CdHfF6 (#225) (P = 16 GPa) was studied in r2SCAN, where its V/N equals 16.3 Å³/atom.
niobium monoxide (NbO) (#221) was studied in LAK, where its V/N equals 12.9 Å³/atom. Experiment gives it a volume of 12.44 Å³/atom (diffraction).
Ca2IrO3 (Immm) was studied in r2SCAN, where its V/N equals 13.0 Å³/atom.
Within r²SCAN+SOC, PtAgCu (#107) is found to have a V/N of 14.6 Å³/atom.